First-principles data

## Li2KAsS4 (I-42m)
PBEsol results
formation energy: -0.87 eV per atom

## AlSiTe (R-3m)
r2SCAN+rVV10 results
lowest optical phonon at the zone centre (negative if imaginary): 45.44 cm⁻¹
mean lattice thermal conductivity at 300 K: 21.18 W/(m K)
lattice thermal conductivity across the c axis at 300 K: 30.75 W/(m K)
mean lattice thermal conductivity at 300 K with a single isotope of each element: 23.58 W/(m K)

## alpha′-FeCo, (110) biaxial strain, ε = +1.2%
r2SCAN+rVV10 results
volume: 11.5 Å³ per atom
experiment: unstrained FeCo (Pm-3m): volume 11.66 Å³/atom (diffraction)

## Cu2NiSr (R-3m)
PBEsol results
resistivity times mean free path, ρλ (mean over directions): 13.94 10⁻¹⁶ Ω m²
resistivity times mean free path, ρλ (in the basal plane): 11.35 10⁻¹⁶ Ω m²
resistivity times mean free path, ρλ (along c): 25.71 10⁻¹⁶ Ω m²
Poisson's ratio (Hill average): 0.303
longitudinal speed of sound in a polycrystal: 4.277 km/s
transverse speed of sound in a polycrystal: 2.272 km/s

## Al4SeS3Cl4 (P1)
HSE06+D3 results
volume: 26.0 Å³ per atom

## chalcopyrite CuBSe2 (I-42d), -4.5% [001] uniaxial strain
PBEsol+D3 results
energy relative to the unstrained cell: 7.110 meV/atom
uniaxial stress, positive in tension: -2.949 GPa

## Cu2ZrCa (P4/mmm), cell parameters taken from CaZrIr2
optB88-vdW results
calculated band gap: 0.00 eV

## BiO2 (C2/c), uniaxial [001] strain of +3%, laterally clamped
LDA results
energy relative to the unstrained cell: 6.728 meV/atom
uniaxial stress, positive in tension: 5.052 GPa